Computed values

HSE06 hybrid DFT predicts that ZnVCaF6 (P312) (+2.4% biaxial strain parallel to (0001)) has an atomic volume of 13.6 Å^3/atom.
As measured, Al (Fm-3m) has a volume of 16.60 Å³/atom (diffraction). PET-MAD-S 1.6 (machine-learned potential) gives hcp aluminium (P6_3/mmc) an atomic volume of 16.0 Å^3/atom.
HSE06+D3(BJ) predicts that La3H3I2ClBr3 (Cm) has an atomic volume of 25.5 Å^3/atom.
GFN1-xTB (tight binding) gives SiGe5 (P-4m2) an atomic volume of 23.9 Å^3/atom.
DFT (PBEsol) gives BeCd3S2Te2 (P3m1) (6 GPa) an atomic volume of 24.0 Å^3/atom.
BEEF-vdW predicts that Cd2CaCs2S4 (C2/m) has an atomic volume of 30.6 Å^3/atom.
revTPSS predicts that Al3N2Sb (P3m1) has an atomic volume of 15.1 Å^3/atom.
SCAN+rVV10 predicts that TiLi2K2S4 (C222) has an atomic volume of 23.5 Å^3/atom.
rVV10 predicts that germanium(IV) selenide (P6_3mc) (-3% biaxial strain parallel to (0001)) has an atomic volume of 23.1 Å^3/atom.
r²SCAN+D3(BJ)-ATM predicts that CsKTe (F-43m) has an atomic volume of 52.5 Å^3/atom.
As measured, Os2TbSi2 (I4/mmm) has a volume of 16.62 Å³/atom (diffraction). HSE06 hybrid DFT predicts that Os2TbSi2 (I4/mmm) has an atomic volume of 16.7 Å^3/atom.
BEEF-vdW predicts that Al3Ga2Sb5 (C2) has an atomic volume of 30.5 Å^3/atom.
PET-OMAD-S (machine-learned potential) predicts that TaNbVN3 (Cm) has an atomic volume of 10.0 Å^3/atom.
HSE06 hybrid DFT gives Al3SbS4Se2 (Cm) an atomic volume of 26.6 Å^3/atom.
MACE-MPA-0 (machine-learned potential) predicts that CaSr2I6 (P-62m) has an atomic volume of 37.7 Å^3/atom.
r²SCAN+rVV10 gives Nb2WS2Se4 (P3m1) an atomic volume of 20.7 Å^3/atom.
r2SCAN meta-GGA predicts that InAlAg2 (R3m) has an atomic volume of 19.8 Å^3/atom.
HSE06 hybrid DFT predicts that SiGe3 (R3m) has an atomic volume of 22.2 Å^3/atom.
DFT (PBEsol) predicts that Y2SbSe (C2/m) has an atomic volume of 25.8 Å^3/atom.
r2SCAN meta-GGA predicts that TlCuMg4 (I422) has an atomic volume of 20.9 Å^3/atom.
DFT (PBEsol) gives Be2SSe (I-42d) an atomic volume of 15.5 Å^3/atom.
PET-MAD-S 1.6 (machine-learned potential) gives GaIn4P4Sb (Imm2) (1.5 GPa) an atomic volume of 25.6 Å^3/atom.
PET-OMAD-S (machine-learned potential) gives In3Al4P7 (R3m) (+1.2% uniaxial strain along [1-100]) an atomic volume of 22.6 Å^3/atom.
Experiment gives unstrained NbN (P-6m2) a volume of 10.44 Å³/atom (diffraction). HSE06 hybrid DFT gives WC-type NbN (P-6m2) (-3% uniaxial strain along [11-20]) an atomic volume of 10.5 Å^3/atom.
When AgC2N3 (Pnma) is measured, the volume is 14.53 Å³/atom (diffraction). PET-OMat-S+D3(BJ) (machine-learned potential) gives AgC2N3 (Pnma) an atomic volume of 14.6 Å^3/atom.
r2SCAN meta-GGA gives KPbSb (P63mc) an atomic volume of 38.3 Å^3/atom.
HSE06 hybrid DFT gives Hf3GeO8 (Pmmm) an atomic volume of 11.8 Å^3/atom.
In experiments on MgS (Fm-3m), the volume is 17.61 Å³/atom (diffraction). r2SCAN meta-GGA predicts that MgS (R3m) has an atomic volume of 22.6 Å^3/atom.
r2SCAN meta-GGA gives InScS2 (P6_3/mmc) (-4.5% biaxial strain parallel to (0001)) an atomic volume of 21.0 Å^3/atom.
optB88-vdW gives GeSi3 (P2/m) an atomic volume of 21.2 Å^3/atom.
PET-OMat-S (machine-learned potential) gives LaPb2S3 (P-3m1) an atomic volume of 27.6 Å^3/atom.
PBEsol0 gives ScZn2LiSe4 (I-42m) an atomic volume of 23.8 Å^3/atom.